First-principles data

MACE-MPA-0 (machine-learned potential) run on ScPtPdZn in I-4m2 finished: volume = 16.1 Å³/atom
HSE06+D3 run on GaCl2I in P-1, P = 1 GPa finished: calculated band gap = 4.28 eV
PET-OMat-S (machine-learned potential) run on Mn3Co4Ge in I4/mmm, -0.8% equibiaxial strain in (100) finished: energy relative to the unstrained cell = 1.933 meV/atom, mean in-plane stress, positive in tension = -3.392 GPa
DFT-PBEsol run on YPtSb in F-43m finished: shear modulus (Hill average) = 53.12 GPa, Young's modulus (Hill average) = 137.3 GPa, elastic constant C11 = 179.6 GPa, elastic constant C12 = 75.66 GPa, elastic constant C44 = 53.89 GPa, highest zone-centre vibration of the computed cell = 205.7 cm⁻¹
DFT-PBEsol run on Ge7SSe5Te in R3m finished: lattice constant a = 3.935 Å, lattice constant c = 69.17 Å, density = 5.708 g/cm³, mean distance to the nearest neighbour = 2.675 Å
r²SCAN+SOC run on AgCu5 in P4/mmm finished: volume = 12.5 Å³/atom
DFT-HSE06 run on Ba2V2Se2OF2 in I4/mmm, -1.5% uniaxial strain parallel to [100] (remark: not the ground state) finished: volume = 19.4 Å³/atom
HSEsol run on K2BaMgP2 in P-4m2 finished: calculated smallest direct gap = 1.387 eV
DFT-HSE06 run on Y2ScInN4 in P4/mmm, +3% biaxial strain in the (001) plane, other dimensions held finished: calculated band gap = 0.32 eV
DFT-r2SCAN run on CdHg3STe3 in R3m (remark: without LO-TO splitting) finished: top optical phonon = 240 cm-1
BEEF-vdW run on BaPd2P4 in I4/mmm, in the unit cell of BaNi2P4 finished: calculated band gap = 0.00 eV
DFT-HSE06 run on Ca2RhNiZn in Imm2 finished: calculated band gap = 0.00 eV
DFT-PBEsol run on ZrTiSn in P4/nmm finished: volume = 20.3 Å³/atom
PET-OMat-S (machine-learned potential) run on CdGeAsSb in Cc, (100) biaxial strain, ε∥ = +2%, ε⊥ = 0 finished: energy relative to the unstrained cell = 7.645 meV/atom, mean in-plane stress, positive in tension = 1.964 GPa
DFT-PBEsol run on Ca3LaFe4C4 in I4mm, -0.5% equibiaxial strain in (100) finished: volume = 15.7 Å³/atom
WC run on LaPdPb in P63mc finished: density of states within about 0.2 eV of the Fermi level = 0.592 states/eV per atom
DFT-PBEsol run on LaLuH4 in P4/mmm, periodic 1/1 multilayer finished: volume = 12.2 Å³/atom
DFT-r2SCAN run on MgTlBiCl6 in P312, -2.4% biaxial strain in the (11-20) plane (remark: without LO-TO splitting) finished: top optical phonon = 273 cm-1
DFT-PBEsol run on K3NaMoWO8 in P3m1 (remark: doubtful) finished: mean electron mass = 4.80 m_e
DFT-PBEsol run on InB3N4 in P-43m finished: bulk modulus = 277 GPa
DFT-PBEsol run on HfCuNi3Zn in R3m (remark: without LO-TO splitting) finished: top optical phonon = 395 cm-1
DFT-PBEsol run on HfTa2C3 in P-3m1 finished: shear modulus (Hill average) = 78.03 GPa, Young's modulus (Hill average) = 211.4 GPa, Poisson's ratio (Hill average) = 0.355
rMS-RPBEl run on BaSrAl4O8 in P-31m finished: volume = 14.1 Å³/atom
rigid-ion Morse (force field) run on SrZnO2 in R-3m (remark: doubtful: it relaxed to a cell whose proportions differ from the given one's by over 8%) finished: volume = 19.6 Å³/atom; vs expt.: SrZnO2 (Pnma): volume = 13.90 Å³/atom (diffraction)